ordered Rb0.5Li0.5I (Cmcm, orthorhombic) by B3PW91 -> theoretical direct gap E_g,dir 5.177 eV
LaScO3 (P21/m, monoclinic) by evGW0@r²SCAN -> theoretical direct gap E_g,dir 5.603 eV; vs experimental value: LaScO3 (Pnma): band gap 6.0 eV (onset of optical conductivity)
InGaPAs (Pmm2, orthorhombic) by r2SCAN -> theoretical direct gap E_g,dir 0.720 eV
LiBS2 (I-42d, tetragonal) by RS-DDH -> theoretical direct gap E_g,dir 3.749 eV